Calculated properties

DFT (PBE) gives Li₂TaAsO₆ (R3) (biaxially strained by +2.4% in the (0001) plane) a lattice constant a of 5.179 angstrom, a cell parameter along the c axis of 13.10 angstrom, a mass per unit volume of 5.986 g/cm3, an average nearest-neighbor distance ⟨dNN⟩ of 1.918 angstrom, a minimum first-shell distance around Ta of 1.965 angstrom and a longest Ta bond length in the first coordination shell of 2.038 angstrom.
Experiment gives unstrained CdGa2Se4 (I-4) an electron mass of 0.14 m_e (single crystal, 13 K, analysis of measured exciton spectra). DFT (PBEsol) predicts that defect chalcopyrite CdGa₂Se₄ (ε_biax = -3% in the (001) plane, all other strains zero) has an average electron effective mass of 0.13 mₑ.
In experiments on SiO2 (P42/mnm) at ambient pressure, the optical gap is 8.75 eV (single crystal, 290 K, optical absorption threshold). revPBE+D3 gives α-cristobalite SiO2 (P41212) (at 12 GPa) a calculated Eg (direct) of 5.962 eV.
As measured, MgF2 (P42/mnm) has a volume of 10.88 Å³/atom (diffraction). DFT (PBE) predicts that rutile MgF2 (P42/mnm) has an atomic volume of 11.4 Å^3/atom.
PET-MAD-S 1.6 (machine-learned potential) gives Al₂GeGa₅ (P3m1) an elastic constant C11 of 73.16 GPa, an elastic constant C12 of 44.30 GPa, an elastic constant C13 of 42.32 GPa, an elastic constant C33 of 85.17 GPa and an elastic constant C44 of -2.36 GPa.
DFT (PBEsol) gives ZrPCl (P4̄m2) (under 1 GPa) a ΔV/V0 of -1.133 %.
As measured, unstrained YNi2B2C (I4/mmm) has a band gap of 0 eV (a metal, no gap). DFT-LDA predicts that YNi₂B₂C (I4/mmm) (biaxially strained by +3% in the (110) plane) has a calculated electronic band gap of 0.00 eV.
DFT (PBE) predicts that MoAl₂ (I4₁/amd) (ε_biax = +2% in the (001) plane, all other strains zero) has an average nearest-neighbor distance ⟨dNN⟩ of 2.665 angstrom, a minimum first-shell distance around Mo of 2.663 angstrom and a longest Mo bond length in the first coordination shell of 3.135 angstrom.
PET-OMat-S (machine-learned potential) predicts that BaLi₂Se₂ (I4/mmm) has a lowest optical-branch frequency at the BZ center (negative for an imaginary mode) of 61.28 cm⁻¹.
DFT (PBEsol) gives In2PAs (P-4m2) (+3% shear strain between [110] and [001]) an E_strain of 2.790 meV atom⁻¹ and a shear stress τ of 1.110 GPa.
DFT (PBEsol) predicts that a two-dimensional crystal of GaTe (at the lattice parameters of GaSe) has an ionization energy of 4.36 eV.
DFT-LDA predicts that SbVAs₂F₂ (P6̄m2) (biaxially strained by -3% in the (0001) plane) has a density of states within about 0.2 eV of the Fermi energy of 0.366 states/eV per atom.
HSE06@PBE predicts that LaBiGa₂O₆ (R32) has a calculated electronic band gap of 3.52 eV.
PET-OMAD-S (machine-learned potential) predicts that ordered Sn₀.₂Si₀.₈C (Cm) has a G_Hill of 143.6 GPa and an E_VRH of 345.2 GPa.
DFT (PBE) gives ZrNbN2 (P3m1) (+2.25% shear strain between [11-20] and [1-100]) a density of states within about 0.4 eV of the Fermi energy of 0.414 states/eV per atom, an E_strain of 2.708 meV atom⁻¹ and a shear stress τ of 3.316 GPa.
vdW-DF-cx predicts that Ni2Cu3Al3 (C2/m) has an atomic volume of 12.2 Å^3/atom.